Sn₂CSi₅ (Cmm2, no. 35), -2% uniaxial deformation along [100] by PBEsol => a 7.393 Å, b 7.763 Å, c-axis lattice parameter 5.595 Å, density ρ 4.032 g/cm³, average nearest-neighbor distance 2.189 Å, minimum distance from C to its nearest neighbors 1.964 Å
AgNaBr₂ (P3m1, no. 156), lattice fixed to that of NaAgCl₂ by r2SCAN => hole conductivity effective mass (directional harmonic mean) 0.990 m0
Mn₆CaO₈ (Fm3̄m, no. 225) by PBE+U => a 9.668 Å
WZrSnS₆ (P3m1, no. 156) by LDA (remark: doubtful: it includes the strain energy of another functional's geometry) => ΔEf -0.90 eV per atom
thortveitite-type V₂Zn₂O₇ by mBJ (remark: doubtful) => hole conductivity effective mass (directional harmonic mean) 1.530 m0
ScLu₂YO₆ (R3, no. 146) by HSE06 => computed lowest direct bandgap 5.917 eV
TaYO₄ (P4̄m2, no. 115) by PBE => volume 11.6 Å³ per atom; vs lab value: TaYO4 (P2/c): volume = 12.22 Å³/atom (diffraction)
Sc₂CO (R3̄m, no. 166) by LDA (remark: doubtful: it includes the strain energy of another functional's geometry) => ΔEf -2.13 eV per atom
PtTi₃Si₄ (P2₁/m, no. 11) by PET-MAD-S 1.6 (machine-learned potential) => B0 145 GPa
NbO (Pm-3m) by PBE => lowest zone-center optical phonon frequency (negative if imaginary) 146.4 1/cm
K3NaCr2O8 (P-3m1), at 6 GPa by PBE => a 5.645 Å, c-axis lattice parameter 7.321 Å, density ρ 3.060 g/cm³, average nearest-neighbor distance 1.894 Å, minimum distance from Cr to its nearest neighbors 1.630 Å, first-shell Cr bond distance (max.) 1.655 Å; vs lab value: K3NaCr2O8 (hexagonal, P-3m1) at ambient pressure: density = 2.767 g/cm³; K3NaCr2O8 (P-3m1) at ambient pressure: a = 5.857, c = 7.521 Å (X-ray diffraction)
ScB3N4 (Imm2), at 3 GPa by rVV10 => volume 9.6 Å³ per atom
Al₂In₄N₃As₃ (Pmm2, no. 25), biaxial ε∥ = -1%, (001) plane by MACE-MPA-0 (machine-learned potential) (remark: doubtful: it relaxed to a cell whose proportions differ from the given one's by over 8%) => volume 19.4 Å³ per atom
Ba (P6₃/mmc, no. 194) by revTPSS (remark: doubtful) => average Fermi velocity 1.786 10⁵ m/s
PbSrTl₂I₆ (C2/m, no. 12), biaxial ε∥ = -1.5%, (001) plane by r2SCAN => volume 42.3 Å³ per atom
CuNiRh (I4mm, no. 107) by AM05 => ΔEf 0.10 eV per atom